DFT results

Ba2ZrSnO6 (P4/mmm), at 12 GPa
functional: DFT (PBE)
remark: without LO-TO splitting
top optical phonon: 799 cm-1

wurtzite SiGe (P63mc), +2% uniaxial strain along [1-100]
functional: DFT (PBE)
remark: without LO-TO splitting
top optical phonon: 393 cm-1
experiment: Si0.5Ge0.5 (diamond-type random alloy, Fd-3m): highest zone-centre phonon = 490 cm⁻¹ (film, 300 K, Raman scattering)

WS2, free-standing 2D crystal, uniaxial ε = +3% along the shortest lattice translation
functional: Stillinger-Weber (force field)
remark: without LO-TO splitting
top optical phonon: 486 cm-1

orthorhombic ordered W0.5Mo0.5 (#65)
functional: DFT (r2SCAN)
remark: without LO-TO splitting
top optical phonon: 251 cm-1

TiSe2, free-standing 2D crystal
functional: r2SCAN+SOC
remark: without LO-TO splitting
top optical phonon: 309 cm-1

tetragonal NaCuS (#129), biaxial ε_∥ = +2%, (001) plane
functional: DFT (LDA)
remark: without LO-TO splitting
top optical phonon: 280 cm-1

In2AlP3 (P3m1), +2% biaxial strain in the (11-20) plane
functional: DFT (PBE)
remark: without LO-TO splitting
top optical phonon: 398 cm-1

fluorite-type MgF2 (Fm-3m)
functional: DFT (PBEsol)
remark: without LO-TO splitting
top optical phonon: 397 cm-1
experiment: MgF2 (P42/mnm): highest zone-centre phonon = 515 cm⁻¹ (polarized Raman scattering at room temperature)

tetragonal ordered SnS0.5Se0.5 (#123), +1.6% strain along [100], no Poisson relaxation
functional: DFT (PBE)
remark: without LO-TO splitting
top optical phonon: 92 cm-1

AlS, free-standing 2D crystal
functional: DFT (PBEsol)
remark: without LO-TO splitting
top optical phonon: 497 cm-1

orthorhombic Ca2Si (#62), sheared by +1.8% between the [100] and [010] axes
functional: DFT (PBEsol)
remark: without LO-TO splitting
top optical phonon: 264 cm-1

tetragonal ZrVN2 (#123)
functional: MACE-MPA-0 (machine-learned potential)
remark: not the ground state; without LO-TO splitting
top optical phonon: 481 cm-1

trigonal GaAlNAs (#156), at the lattice parameters of GaAlNP
functional: DFT (r2SCAN)
remark: doubtful: differences from other cells or methods may come from unequal k-meshes, smearings or other settings; without LO-TO splitting
top optical phonon: 722 cm-1

zinc-blende InP (F-43m), -2.25% uniaxial strain along [110]
functional: rVV10
remark: without LO-TO splitting
top optical phonon: 292 cm-1
experiment: unstrained InP (zincblende, F-43m): highest zone-centre phonon = 308.2 cm⁻¹ (4.2 K, quoted from earlier work)

rhombohedral ordered In0.5Ga0.5Se (#160)
functional: DFT (LDA)
remark: without LO-TO splitting
top optical phonon: 274 cm-1

cubic ordered Al0.75In0.25N (#215), at 1.5 gigapascals
functional: PET-MAD-S 1.6 (machine-learned potential)
remark: without LO-TO splitting
top optical phonon: 711 cm-1

4H-Ge (#194)
functional: Tersoff (force field)
remark: without LO-TO splitting
top optical phonon: 330 cm-1
experiment: Ge (diamond, Fd-3m): highest zone-centre phonon = 300.7 cm⁻¹ (single crystal, 298 K, Raman scattering)

TiVSi (R3m)
functional: PET-OMat-S (machine-learned potential)
remark: without LO-TO splitting
top optical phonon: 478 cm-1

NiAs-type ScTe (P63/mmc), +3% biaxial strain in the (0001) plane, other dimensions held
functional: DFT (PBE)
remark: without LO-TO splitting
top optical phonon: 190 cm-1

rhombohedral ordered In0.6Al0.4P (#160)
functional: GFN1-xTB (tight binding)
remark: without LO-TO splitting
top optical phonon: 390 cm-1

tetragonal PdAg3 (#139)
functional: PET-OMat-S (machine-learned potential)
remark: without LO-TO splitting
top optical phonon: 173 cm-1

tetragonal HgBr2 (#137)
functional: PET-MAD-S 1.6+D3(BJ) (machine-learned potential)
remark: without LO-TO splitting
top optical phonon: 161 cm-1

antiperovskite La3AlN (#221)
functional: DFT (PBEsol)
remark: without LO-TO splitting
top optical phonon: 324 cm-1

ε-Fe, +3% [11-20] uniaxial strain
functional: DFT (PBE)
remark: doubtful; without LO-TO splitting
top optical phonon: 323 cm-1

tetragonal CuAgCl2 (#115), at 1 gigapascals
functional: MACE-MPA-0 (machine-learned potential)
remark: without LO-TO splitting
top optical phonon: 216 cm-1

Ga3PAs2 (P3m1), -1.5% biaxial strain in the (0001) plane
functional: SevenNet-0 (machine-learned potential)
remark: without LO-TO splitting
top optical phonon: 344 cm-1

trigonal ordered HgS0.75Se0.25 (#156)
functional: DFT (PBE)
remark: without LO-TO splitting
top optical phonon: 257 cm-1

PbCdSeTe (R3m)
functional: DFT (LDA)
remark: without LO-TO splitting
top optical phonon: 135 cm-1

NaAsSSe (R3m)
functional: PET-OMAD-S+D3(BJ) (machine-learned potential)
remark: without LO-TO splitting
top optical phonon: 275 cm-1

WZ GaAs, +2.4% biaxial strain in (0001), no Poisson relaxation
functional: GFN1-xTB (tight binding)
remark: without LO-TO splitting
top optical phonon: 199 cm-1
experiment: GaAs (P63mc): highest zone-centre phonon = 267 cm⁻¹ (nanostructure, Raman scattering at room temperature)

tetragonal SnPbS2 (#123)
functional: DFT (PBEsol)
remark: without LO-TO splitting
top optical phonon: 144 cm-1

beta-NiZn (#221), -3.6% strain along [001], no Poisson relaxation
functional: MACE-MPA-0 (machine-learned potential)
remark: without LO-TO splitting
top optical phonon: 239 cm-1